Within GGA-PBEsol, Ti2HfVN4 [R3m] (+1.5% biaxial strain in the (0001) plane) is found to have an average volume per atom of 9.8 Å³/atom. Within r²SCAN, Au2TeS [Cmc21] (remark: doubtful: it relaxed to a cell whose proportions differ from the given one's by over 8%) is found to have an average volume per atom of 25.4 Å³/atom. BiIn4Se3 [I4/mmm, tetragonal] was studied in r²SCAN, where its average volume per atom equals 26.6 Å³/atom. Within PET-OMat-S (machine-learned potential), Ca2LiNaI6 [R3, rhombohedral] is found to have an average volume per atom of 38.5 Å³/atom. Al2Zn4Y3 [C2/m, monoclinic] was studied in r²SCAN, where its average volume per atom equals 20.4 Å³/atom. Within r²SCAN, Cd2SSe [Cccm, orthorhombic] is found to have an average volume per atom of 21.7 Å³/atom. Experiment gives unstrained TiPt3 (P-3m1) a volume of 14.61 Å³/atom (diffraction). Within r²SCAN, D024 TiPt3 [P63/mmc] (-2% biaxial strain in the (0001) plane) is found to have an average volume per atom of 14.8 Å³/atom. When C6H6BrN (P21/m) at ambient pressure is measured, the volume is 11.43 Å³/atom (120 K, diffraction). Within HSE06+D3(BJ), C6H6BrN [P21/m, monoclinic] (P = 3 GPa) is found to have an average volume per atom of 9.3 Å³/atom.